Computed values

Q: What does r2SCAN+rVV10 give for SrCu3O4 [No. 65]?
A: The magnetization M is 0.12 μB/atom.

Q: What does r²SCAN give for nickel oxide (NiO) [No. 156]?
A: The magnetization M is 1.00 μB/atom.

Q: What does r²SCAN give for U2Ir2In [No. 127]?
A: The magnetization M is 0.77 μB/atom.

Task: estimate the PBE+U result for BaLuCr2O6 [No. 1].
Answer: magnetization M 0.50 μB/atom

Q: What does r²SCAN give for Co3RhNi2 [No. 156]?
A: The magnetization M is 1.28 μB/atom.

Q: What does DFT-LDA give for orthorhombic PVO4 [No. 63] (spins parallel)?
A: The magnetization M is 0.33 μB/atom.

Q: What does DFT-LDA give for Ni5Cu [No. 123]?
A: The magnetization M is 0.44 μB/atom.

Task: estimate the PBEsol+SOC result for Ag2Cr3NbS8 [No. 166] (spins up-up-down).
Answer: magnetization M 0.21 μB/atom

Q: What does mBEEF give for TaCr3S8 [No. 166] (spins parallel)?
A: The magnetization M is 0.60 μB/atom.

Q: What does DFT-LDA give for VMnAl2 [No. 123] (+3% biaxial strain in the (001) plane)?
A: The magnetization M is 0.47 μB/atom.

Task: estimate the r2SCAN+rVV10 result for VTe5 [No. 63].
Answer: magnetization M 0.17 μB/atom

Task: estimate the vdW-DF-cx result for Fe5IrSi2 [P-4m2].
Answer: magnetization M 1.17 μB/atom

Q: What does GGA-PBEsol give for Ti3MnPt12 [No. 229]?
A: The magnetization M is 0.31 μB/atom.

Task: estimate the r²SCAN result for V2InO6 [No. 12] (+0.75% biaxial strain in the (001) plane).
Answer: magnetization M 0.11 μB/atom

Task: estimate the PBEsol+SOC result for Co2Ag3Al3 [No. 123].
Answer: magnetization M 0.11 μB/atom

Q: What does r2SCAN+D4 give for C14H20CuF12N2O2 [P2/c]?
A: The magnetization M is 0.02 μB/atom.

Task: estimate the GGA-PBEsol result for Ru6CoNi3 [No. 99] (remark: doubtful).
Answer: magnetization M 0.12 μB/atom

Task: estimate the PBEsol+SOC result for EuGe3 [No. 194].
Answer: magnetization M 1.67 μB/atom

Q: What does PBEsol+SOC give for KPrS2 [R-3m]?
A: The magnetization M is 0.49 μB/atom.

Task: estimate the GGA-PBEsol result for Ba2FePbC6 [P4/mmm].
Answer: magnetization M 0.30 μB/atom

Q: What does r²SCAN give for SmMn2Ge2 [I4/mmm]?
A: The magnetization M is 2.73 μB/atom.
As measured, it has a saturation moment per atom of 0.68 μB (powder, 1.5 K, magnetisation to 7 T).

Task: estimate the AM05 result for L21 MnIr2Ga.
Answer: magnetization M 1.01 μB/atom

Q: What does MS1 give for Gd4Fe3ReSi4 [No. 121] (remark: doubtful)?
A: The magnetization M is 2.40 μB/atom.

Q: What does DFT-LDA give for MnZrO3 [No. 161] (+1.5% biaxial strain in the (0001) plane, other dimensions held)?
A: The magnetization M is 0.00 μB/atom.